According to r²SCAN, Al15ZnIr16 (Fm-3m) has a cell volume per atom of 13.4 Å³ per atom.
At the HSE level, BiAs3O6 (P2_1) shows a cell volume per atom of 18.5 Å³ per atom.
At the r²SCAN level, WSnNaCs4O3F9 (P2_1/m) shows a cell volume per atom of 18.4 Å³ per atom.
According to r²SCAN, Au5Ag3Pt4 (Cm) has a cell volume per atom of 16.5 Å³ per atom.
At the HSE level, Cu3LiGe2O6 (C2/m) shows a cell volume per atom of 10.4 Å³ per atom.
At the r²SCAN level, Ru4Zr3ScTe4 (P-43m) shows a cell volume per atom of 20.8 Å³ per atom.
According to r²SCAN, SnNb3 (P4/mmm) has a cell volume per atom of 18.8 Å³ per atom. In experiments on SnNb3 (Pm-3n), the volume is 18.49 Å³/atom (diffraction).
At the r2SCANh level, La18ThTa4PoO42 (Cm) (no spin) shows a cell volume per atom of 15.4 Å³ per atom.
According to HSEsol, Ba2Na2KH5Br2 (I4/mmm) has a cell volume per atom of 21.2 Å³ per atom.
According to r²SCAN, CdIr2Se4 (Fd-3m) has a cell volume per atom of 22.0 Å³ per atom.
According to r2SCAN+rVV10, CuRuNi2La8 (Pm) has a cell volume per atom of 27.0 Å³ per atom.
According to HSE, MoTaO4 (P-1) has a cell volume per atom of 13.3 Å³ per atom.
At the r²SCAN level, Na2Th8C5N18 (R-3m) shows a cell volume per atom of 16.2 Å³ per atom.
At the r²SCAN level, BeGe20Si10N40 (Pm) shows a cell volume per atom of 11.5 Å³ per atom.
According to r²SCAN, La3TlO6 (R-3) has a cell volume per atom of 17.5 Å³ per atom.
According to r²SCAN, Au2Pt3Mg3B (Pmc2_1) has a cell volume per atom of 15.6 Å³ per atom.